At the DFT-PBEsol level, SrCuAgGeS₃Se (P1, #1) (remark: without LO-TO splitting) shows a highest-frequency Γ mode without LO–TO splitting of 382 cm-1.

According to DFT (r2SCAN), CsSnGaCl6 (P312) (remark: without LO-TO splitting) has a highest-frequency Γ mode without LO–TO splitting of 274 cm-1.

At the DFT-PBEsol level, ZrNiAl-type LaPdSn (remark: without LO-TO splitting) shows a highest-frequency Γ mode without LO–TO splitting of 174 cm-1.

According to r²SCAN+rVV10, Mo₃SSe₅ (P3m1, #156) (remark: without LO-TO splitting) has a highest-frequency Γ mode without LO–TO splitting of 379 cm-1.

According to DFT (r2SCAN), Nb₅Ru (P4/mmm, #123) (uniaxially strained by +0.8% along [100]) (remark: without LO-TO splitting) has a highest-frequency Γ mode without LO–TO splitting of 248 cm-1.

According to DFT (r2SCAN), MgScAgNi (F4̄3m, #216) (in the unit cell of MgScPdNi) (remark: without LO-TO splitting) has a highest-frequency Γ mode without LO–TO splitting of 295 cm-1.

At the MACE-MPA-0 (machine-learned potential) level, Sc4TiC4 (I4/m) (remark: without LO-TO splitting) shows a highest-frequency Γ mode without LO–TO splitting of 619 cm-1.

According to PET-OMat-S (machine-learned potential), Ta₁₀VMo (C2/m, #12) (remark: without LO-TO splitting) has a highest-frequency Γ mode without LO–TO splitting of 202 cm-1.

At the SevenNet-0 (machine-learned potential) level, InAlSb2 (R3m) (remark: without LO-TO splitting) shows a highest-frequency Γ mode without LO–TO splitting of 269 cm-1.

At the hybrid DFT (HSE06) level, Ti₂Cr₂C₃ (C2/m, #12) (remark: without LO-TO splitting) shows a highest-frequency Γ mode without LO–TO splitting of 777 cm-1.

At the MACE-MPA-0 (machine-learned potential) level, In3GaAs4 (Pmm2) (remark: without LO-TO splitting) shows a highest-frequency Γ mode without LO–TO splitting of 228 cm-1.

According to DFT (r2SCAN), tetragonal SrTiO₃ (uniaxially strained by +2% along [100]) (remark: without LO-TO splitting) has a highest-frequency Γ mode without LO–TO splitting of 827 cm-1. As measured, unstrained SrTiO3 (cubic perovskite, Pm-3m) has a highest zone-centre phonon of 546.1 cm⁻¹ (single crystal, 300 K, FTIR reflectivity).

According to DFT-PBEsol, GaB₂P₃ (P3m1, #156) (remark: without LO-TO splitting) has a highest-frequency Γ mode without LO–TO splitting of 750 cm-1.

According to BEEF-vdW, WMo₂Cr (F4̄3m, #216) ((001)-plane biaxial strain: -1.5%) (remark: without LO-TO splitting) has a highest-frequency Γ mode without LO–TO splitting of 269 cm-1.

According to hybrid DFT (HSE06), SrMgCu₂ (R3̄m, #166) (remark: without LO-TO splitting) has a highest-frequency Γ mode without LO–TO splitting of 279 cm-1.

At the r²SCAN+D3(BJ) level, InSbS₄ (P2/m, #10) (uniaxially strained by -1% along [010]) (remark: without LO-TO splitting) shows a highest-frequency Γ mode without LO–TO splitting of 347 cm-1.